Formula, Symmetry, System, Functional, Volume [A^3/atom], measured
C₄Nb₃Zr, #139, -, r²SCAN+D3(BJ)-ATM, 11.6, -
LaPdSn, #187, -, r²SCAN+SOC, 25.2, -
MgZnZr, #129, +2.4% biaxial strain parallel to (001), PET-MAD-S 1.6 (machine-learned potential), 20.0, -
TiCuAl, P4/nmm, -, r²SCAN+SOC, 14.4, -
LuNbO4, P4/nbm, -, r²SCAN+D3(BJ)-ATM, 11.6, -
AlGaS₄Sr, #125, -, r2SCAN meta-GGA, 23.6, -
AlCu₂Ru, #47, -, r2SCAN meta-GGA, 12.5, -
Ca₂SnO₄ (dicalcium stannate), #55, -, r2SCAN meta-GGA, 13.0, volume = 13.02 Å³/atom (diffraction)